## β-TaNO
HSE06 hybrid DFT results
remark: doubtful
hole mass (harmonic mean over directions): 1.190 m_e

## MnAgIn2Te4 (space group I-42m, tetragonal), -3% biaxial strain parallel to (001)
PET-OMat-S (machine-learned potential) results
volume: 34.6 Å³ per atom

## NaGaS2 (space group I-42d, tetragonal)
MN12-SX results
calculated band gap: 3.71 eV

## C10H8Cl2CuI2N2 (space group P-1, triclinic), +1.5% strain along [100], no Poisson relaxation
r2SCAN meta-GGA results
hole mass (harmonic mean over directions): 1.959 m_e
largest spin moment on one atom: 0.595 μB

## Ti3MoSi4C8 (space group R3m, rhombohedral)
PET-OMat-S (machine-learned potential) results
lowest optical phonon at the zone centre (negative if imaginary): 43.87 cm⁻¹

## Tl2YBiS4 (space group P2/m, monoclinic), using the K2YBiS4 cell parameters
DFT (PBEsol) results
shear modulus (Hill average): 26.18 GPa
Young's modulus (Hill average): 66.59 GPa
Poisson's ratio (Hill average): 0.272
longitudinal speed of sound in a polycrystal: 3.529 km/s
transverse speed of sound in a polycrystal: 1.976 km/s

## Ta6MoW4Co (space group Imm2)
WC results
density of states within about 0.4 eV of the Fermi level: 0.659 states/eV per atom

## Ru4Ni3 (space group I4/mmm, tetragonal)
DFT (PBEsol) results
formation energy: 0.12 eV per atom

## Sr2ZrHfO6 (space group P21/c, monoclinic)
SevenNet-0 (machine-learned potential) results
formation energy: -3.35 eV per atom

## Nb7Ni (space group R-3m, rhombohedral), -0.5% axial strain in the [11-20] direction
GFN1-xTB (tight binding) results
volume: 18.6 Å³ per atom

## ordered Hf3Sn0.5Si0.5 (space group Pm-3, cubic)
PET-OMAD-S (machine-learned potential) results
longitudinal speed of sound in a polycrystal: 3.740 km/s
transverse speed of sound in a polycrystal: 1.936 km/s
elastic Debye temperature: 237.6 K

## La5Cd2Sn (space group I4/mcm, tetragonal), -2.4% biaxial strain parallel to (001)
PET-OMat-S (machine-learned potential) results
energy relative to the unstrained cell: 4.370 meV/atom
mean in-plane stress, positive in tension: -0.879 GPa

## Rb2CdPbTe4 (space group I-42m, tetragonal)
BEEF-vdW results
bulk modulus: 14 GPa

## ScIn3AlN5 (space group R3m)
r2SCAN meta-GGA results
elastic constant C13: 93.12 GPa
elastic constant C33: 291.1 GPa
elastic constant C44: 45.74 GPa
Poisson's ratio (Hill average): 0.332
longitudinal speed of sound in a polycrystal: 6.356 km/s
transverse speed of sound in a polycrystal: 3.185 km/s

## HfZrO2Se2 (space group Pmm2, orthorhombic)
AM05 results
remark: doubtful: it includes the strain energy of another functional's geometry
formation energy: -2.14 eV per atom

## Ni5GaP (space group P4/mmm, tetragonal)
HSE06 hybrid DFT results
volume: 11.2 Å³ per atom

## Zr2PtNiSi4 (space group Cmc21, orthorhombic), Cmc21 configuration, 100% heteroatomic pairs
revTPSS results
remark: doubtful: it includes the strain energy of another functional's geometry
energy relative to the Pm order: -6.338 meV/atom

## MgS (space group P63mc, hexagonal), initial space group P63mc
r2SCAN meta-GGA results
remark: doubtful: two programs disagree under PBEsol; without LO-TO splitting
highest zone-center phonon: 402 cm⁻¹
measured: MgS (Fm-3m): highest zone-centre phonon = 240 cm⁻¹ (infrared spectroscopy)

## Zr2TaS5Te (space group Cm), -1% biaxial strain in the (001) plane
rVV10 results
energy relative to the unstrained cell: 1.906 meV/atom
mean in-plane stress, positive in tension: -1.310 GPa

## Ti2V3Cu (space group R-3m, rhombohedral)
HSE06 hybrid DFT results
elastic constant C33: 312.3 GPa
elastic constant C44: 76.20 GPa
Poisson's ratio (Hill average): 0.315
longitudinal speed of sound in a polycrystal: 6.559 km/s
transverse speed of sound in a polycrystal: 3.412 km/s
elastic Debye temperature: 469.4 K

## ZrMnRhGe (space group F-43m, cubic)
BEEF-vdW results
bulk modulus: 178 GPa

## CuGa2PS2 (space group I-4m2, tetragonal), +4.5% strain along [001], no Poisson relaxation
TM results
electron effective mass: 0.14 electron masses

## Ca2Mg5Si3 (space group P4mm, tetragonal)
r2SCAN meta-GGA results
formation energy: -0.28 eV per atom

## β-MoGe2 (space group I4/mmm)
TASK results
density of states within about 0.2 eV of the Fermi level: 0.122 states/eV per atom